crystal  space group  case  functional  atomic volume [A^3/atom]  observed
Li3Zn  Fm-3m  -  DFT (PBEsol)  16.1  -
GaAlPAs  P3m1  +1% biaxial strain in the (0001) plane  PET-OMat-S (machine-learned potential)  22.6  -
CoAg3  Pmm2  -1.5% uniaxial strain along [100]  PET-OMat-S (machine-learned potential)  16.2  -
Ge3Si  P-6m2  -  DFT (PBE)  23.1  -
LISe  P4/mmm  -  r2SCAN meta-GGA  21.4  -
CrVO4  Cmmm  -  RPBE  10.0  CrVO4 (Cmcm): volume = 11.38 Å³/atom (diffraction)
Bi2SnSb2Te7  P3m1  +1.6% biaxial strain in the (0001) plane  rev-vdW-DF2  33.9  -
ZnRe  Pm-3m  -  rSCAN  13.7  -
Zn2SiGeP4  Pc  +2.4% biaxial strain in the (010) plane  PET-OMat-S+D3(BJ) (machine-learned potential)  19.9  -
AlGaAsSb  P3m1  at 1 GPa  PBEsol+D3(BJ)  24.6  -
Ga6SbBi5  Cm  -4.5% uniaxial strain along [010]  BLYP  34.9  -
V2W2S5Te3  Cm  +1.2% biaxial strain in the (100) plane  r2SCAN+D3(BJ)  20.6  -